DFT results

Crystal  Symmetry  Case  Theory  Result  lab value
Cu7In8PbTe16 (112) surface  I-4  -  r2SCAN  E_surf 0.32 J/m2  -
Ni4Sc5Si6  Immm  -  PBEsol  bulk elastic modulus 135 GPa  -
PtTa (100) surface  P4/mmm  -  r2SCAN  E_vac − EF 4.39 eV  -
Chevrel-phase Mo3Se4 (3-1-21) surface  -  -  r2SCAN  E_vac − EF 5.37 eV  -
Ba8O32Sr7W  P1  -  HSE06  calculated energy gap 3.17 eV  -
SeY2 (001) surface  Cmcm  -  r2SCAN+rVV10  E_surf 0.88 J/m2  -
AlMoSi  P3212  -  r2SCAN  bulk elastic modulus 190 GPa  -
M-fergusonite ErNbO4  -  -  r2SCAN  theoretical density 7.47 g/cm^3; formation energy ΔEcp relative to the most competing phases -108 meV/atom  -
scheelite-type ScVO4  I41/a  -  r2SCAN+rVV10  bulk elastic modulus 180 GPa  ScVO4 (zircon, I41/amd): bulk modulus 178 GPa (300 K, high-pressure powder XRD)
AgIn7Rb2 (201) surface  P4mm  -  r2SCAN  E_surf 0.47 J/m2  -
Mg11Cd4ZnTe16  I-42m  (101) surface  r2SCAN  E_surf 0.35 J/m2  -
Bi2O7Si2  C2/m  point defect Ag(i)  the study of a defect (r2SCAN, against HSE06's band edges, with one trapped carrier's self-interaction removed)  defect formation energy at mid-gap under the most favorable growth conditions 1.75 eV; interstitial incorporation energy of silver from its elemental phase, with the Fermi level at the centre of the band gap 1.75 eV  -
CaMgPb (100) surface  Pnma  -  r2SCAN  E_surf 0.72 J/m2  -
hexagonal CrSi2  -  -  r2SCAN, under hydrostatic pressure  bulk modulus under hydrostatic pressure 216 GPa  -
Rh5Pt4  I4/mmm  (100) surface  r2SCAN  E_surf 2.35 J/m2  -
As3GaIn2  I-4m2  -  r2SCAN+rVV10  magnetic moment per atom 0.00 Bohr magnetons per atom  -
AgY2  I4/mmm  -  r2SCAN  volume per atom 27.2 A^3/atom  -
BiGdTe3  R3m  -  r2SCAN+rVV10  E_exfol 21.6 meV/Å^2; non-dispersion part of the exfoliation energy 7.36 meV/Å^2  -
Ti7S12  P-1  -  r2SCAN  shear modulus G 45 GPa; Young's modulus 109 GPa  -
Na2Mg(SO3)2·2H2O  P-1  -  r2SCAN+rVV10  shear modulus G 18 GPa; Young's modulus 46 GPa  -
LaAsS  Pnma  -  HSE06  calculated smallest direct band-gap energy Eg,dir 0.62 eV  -
Ba3Co2O7  Ccce  -  r2SCAN  volume per atom 14.0 A^3/atom  -
CrTe5  P2/m  -  r2SCAN+rVV10  interlayer sliding barrier 6.62 meV/Å^2; sliding barrier ΔE_slide (larger value if there are two inequivalent gaps) 6.62 meV/Å^2  -
BiIn24As7O56  C2  -  HSE06  calculated energy gap 2.32 eV  -